cubic GaN by DFT (PBE) → mean electron effective mass 0.14 m_e; vs experiment: electron mass = 0.15 m_e (zincblende)
GaAl2NP2 (Imm2) by DFT (PBE) → formation energy -0.57 eV/atom
Fe2RhCoAl4 (P4/mmm) by DFT-LDA → spin polarisation near the Fermi level -56.14 %, largest spin moment on one atom 0.527 μB
CoIrRu2 (P3m1), biaxially strained by +2% in the (0001) plane, cell otherwise fixed by DFT (PBE) → density of states within about 0.4 eV of the Fermi level 1.082 states/eV per atom, spin polarisation near the Fermi level -9.57 %, largest spin moment on one atom 1.853 μB, energy relative to the unstrained cell 21.87 meV/atom, mean in-plane stress, positive in tension 12.33 GPa
β-SiC, ε_biax = -1.5% in the (111) plane by EDIP (force field) → volume 10.1 Å³/atom; vs experiment: unstrained SiC (F-43m): volume = 10.35 Å³/atom (diffraction)
AlGa5As6 (Cm) by PET-OMAD-S (machine-learned potential) → volume 22.8 Å³/atom
sanmartinite (WZnO4) by DFT (PBEsol) (remark: without LO-TO splitting) → highest zone-center phonon frequency 879 cm-1; vs experiment: highest zone-centre phonon = 906.9 cm⁻¹ (Raman scattering)
Ni2Pt3Co (P2/m) by DFT (PBEsol) → volume 12.9 Å³/atom
GeSi2O6 (C2), ε_biax = +2% in the (001) plane by r2SCAN meta-GGA → mean electron effective mass 0.52 m_e
PbZrS3 (P4mm) by GW (G₀W₀@LDA) → calculated smallest direct gap 2.679 eV
Fe2CoNi (P4/mmm), +1% biaxial strain in the (001) plane by r2SCAN meta-GGA → density of states within about 0.2 eV of the Fermi level 0.838 states/eV per atom, mean Fermi velocity 3.488 10⁵ m/s, spin polarisation near the Fermi level -68.88 %, largest spin moment on one atom 3.256 μB
HfBaO2S (P4/mmm), constrained to the PbHfO2S lattice by DFT (PBE) → mean electron effective mass 0.39 m_e